Calculated properties

MnCu₃Se₂S₂ (C2) was studied in r2SCAN meta-GGA (remark: without LO-TO splitting), where its highest optical phonon frequency at Γ equals 343 1/cm. Within r2SCAN+U, CrRb₃F₇ (P4/mbm) (remark: without LO-TO splitting) is found to have a highest optical phonon frequency at Γ of 645 1/cm. Ca2P2Se6 (R-3) was studied in r2SCAN+rVV10 (remark: without LO-TO splitting), where its highest optical phonon frequency at Γ equals 488 1/cm. AgZnPS4 (I-4) was studied in r2SCAN meta-GGA (remark: without LO-TO splitting), where its highest optical phonon frequency at Γ equals 533 1/cm. Within r2SCAN meta-GGA, K2BeF4 (Pnma) (remark: without LO-TO splitting) is found to have a highest optical phonon frequency at Γ of 877 1/cm. Within r2SCAN+rVV10, Ga₂AuAgTe₄ (I-4) (remark: without LO-TO splitting) is found to have a highest optical phonon frequency at Γ of 204 1/cm. CsK4I5 (Immm) was studied in r2SCAN+rVV10 (remark: without LO-TO splitting), where its highest optical phonon frequency at Γ equals 127 1/cm. Al₂SrCl₈ (P2/c) was studied in r2SCAN+rVV10 (remark: without LO-TO splitting), where its highest optical phonon frequency at Γ equals 533 1/cm. Within r2SCAN meta-GGA, ZnK₂Ge₂O₆ (C222₁) (remark: without LO-TO splitting) is found to have a highest optical phonon frequency at Γ of 860 1/cm. Within r2SCAN meta-GGA, KTl2Zn2F7 (I4/mmm) (remark: without LO-TO splitting) is found to have a highest optical phonon frequency at Γ of 441 1/cm. Within r2SCAN meta-GGA, Zr₃O (R32) (remark: without LO-TO splitting) is found to have a highest optical phonon frequency at Γ of 436 1/cm. Within r2SCAN meta-GGA, Al₂CaSi₂ (P-3m1) (remark: without LO-TO splitting) is found to have a highest optical phonon frequency at Γ of 384 1/cm. Within r2SCAN meta-GGA, Ta₃SiC (Cmcm) (remark: without LO-TO splitting) is found to have a highest optical phonon frequency at Γ of 741 1/cm. Er₂OS₂ (P2₁/c) was studied in r2SCAN meta-GGA (remark: without LO-TO splitting), where its highest optical phonon frequency at Γ equals 538 1/cm. Within r2SCAN meta-GGA, Cu2MnGeS4 (Pmn21) (remark: without LO-TO splitting) is found to have a highest optical phonon frequency at Γ of 383 1/cm. Experimentally, Cu2MnGeS4 (Pmn21) has a highest zone-centre phonon of 408 cm⁻¹ (Raman). MnTi(PO4)2 (P21/m) was studied in r2SCAN+U (remark: without LO-TO splitting), where its highest optical phonon frequency at Γ equals 1262 1/cm. CdBF₅ (C2/c) was studied in r2SCAN meta-GGA (remark: has imaginary modes; without LO-TO splitting), where its highest optical phonon frequency at Γ equals 1081 1/cm. Within r2SCAN meta-GGA, Rb₂Sr₂C₃O₉ (I2₁3) (remark: without LO-TO splitting) is found to have a highest optical phonon frequency at Γ of 1503 1/cm. AlScMnS₄ (Imma) was studied in r2SCAN meta-GGA (remark: without LO-TO splitting), where its highest optical phonon frequency at Γ equals 415 1/cm. Within r2SCAN meta-GGA, InAsO₃ (R3m) (remark: without LO-TO splitting) is found to have a highest optical phonon frequency at Γ of 759 1/cm. Within r2SCAN meta-GGA, Cs2Cd(SeO3)2 (R-3m) (remark: without LO-TO splitting) is found to have a highest optical phonon frequency at Γ of 799 1/cm. AuLaBaSe₂S (Cmcm) was studied in r2SCAN+rVV10 (remark: without LO-TO splitting), where its highest optical phonon frequency at Γ equals 263 1/cm. HI (C2/c) was studied in r2SCAN+rVV10 (remark: without LO-TO splitting), where its highest optical phonon frequency at Γ equals 2044 1/cm. Within r2SCAN meta-GGA, CaWON2 (Pmc21) (remark: has imaginary modes; without LO-TO splitting) is found to have a highest optical phonon frequency at Γ of 1002 1/cm.